t-HfO₂, biaxially strained by +3% in the (001) plane by rSCAN -> calculated smallest direct gap 4.721 eV [observed: unstrained HfO2 (phase not stated): smallest direct gap = 5.9 eV]
AsNbO₄ [Pna2₁], +1.6% [001] uniaxial strain by HSE06@PBE -> calculated band gap 4.44 eV
SnO₂ [P4₂/nmc] by PET-OMAD-S (machine-learned potential) -> volume 11.4 Å³ per atom [observed: SnO2 (P42/mnm): volume = 11.92 Å³/atom (diffraction)]
Y₃InC [Pm-3m], biaxially strained by -2.4% in the (110) plane by r2SCAN -> lowest optical phonon at the zone centre (negative if imaginary) 95.42 cm⁻¹